DFT results

With r2SCAN, we obtain for Nb13In3(100) (Fm-3) a γ_surf of 2.2 J/m2.

Calculations on ScInS3 (R3c) with r2SCAN+rVV10 yield a bulk modulus K of 88 GPa.

Calculations on Al2VO5 (Cmcm) with HSE06 yield a computed band-gap energy of 2.2 eV.

Calculations on Sc3SiSe2 (P-3m1) with r2SCAN+rVV10 yield a ΔE_f of -1.5 eV/atom.

With HSE06, we obtain for Sb4Se3S3 (P21/m) a computed direct gap E_g^dir of 1.64 eV and a computed E_g^SOC of 1.48 eV. Experimentally, Sb4Se3S3 (alloy, Pnma) has a band gap of 1.33 eV (nanostructure, optical absorption).

Calculations on NaSCN (sodium sulfocyanate) (Pnma) with r2SCAN yield a computed band-gap energy of 4.6 eV.

With r2SCAN, we obtain for BaMg5Au3 (Cmcm) a second-highest principal plasma energy divided by the highest of 0.88, a fraction of incident solar radiation absorbed by a flat surface of 27 %, a T_vis (daylight, 10 nm thick film) of 34 %, a −Re(ε)/Im(ε) at a wavelength of 633 nm of 1.09, a reflectance R at λ = 633 nm of 72 % and a polarised reflectance contrast ΔR at 633 nm of 12 points.

Calculations on Cs2ZnSnTe4 (I-42m) with r2SCAN+rVV10 yield an elastic shear modulus of 11 GPa and an E of 29 GPa.

With r2SCAN, we obtain for Ca3AgSn3(10-1) (C2/m) an E_vac − E_F of 3.3 eV.

With r2SCAN, we obtain for MgZr3(110) (Pm-3n) an E_vac − E_F of 3.5 eV.

Calculations on Cu2ZnSiTeS3 (P1) with r2SCAN+rVV10 yield a density of 4.70 g cm⁻³, a decomposition energy (negative if stable) of 46 meV/atom and a cohesive energy per atom of 3.83 eV/atom.

With r2SCAN, we obtain for Sc4CoPt(100) (I422) a γ_surf of 1.4 J/m2.

With AMSET without the carriers' screening of phonons (r2SCAN's bands fitted to HSE06's, with spin-orbit coupling), we obtain for CuMgAuSiTe4 (I-4) a p-type carrier mobility at 600 K computed with AMSET of 65 cm2/V·s, a peak thermoelectric power factor (PF) for holes calculated with AMSET at 600 K of 21.7 μW/(cm K²), a Seebeck coefficient calculated with AMSET at 600 K and a hole concentration of 10¹⁹ cm⁻³ of 348 uV/K, a maximum p-type thermoelectric figure of merit at 600 K (assumed κ_L) of 0.75, an AMSET-calculated p-type mobility at 600 K along the axis with the second-highest mobility of 64 cm2/V·s and a hole POP scattering rate at 600 K (undoped crystal) of 50.3 per ps.

With r2SCAN+rVV10, we obtain for Au2S3 (digold trisulfide) (C2) a density of 6.44 g cm⁻³, a decomposition energy (negative if stable) of 231 meV/atom and a cohesive energy per atom of 3.21 eV/atom. Experimentally, Au2S3 (amorphous) has a density of 8.75 g/cm³.

With r2SCAN+rVV10, from the elastic constants, we obtain for AgGa3As2Se2 (P-4m2) a longitudinal sound velocity v_l (polycrystalline average) of 4.32 km s⁻¹, a transverse elastic wave velocity v_t of the polycrystalline material of 2.22 km s⁻¹ and a Θ_D (elastic) of 256 K.

With r2SCAN, we obtain for the (021) surface of Sc5O (C2/c) a γ_surf of 1.2 J/m2.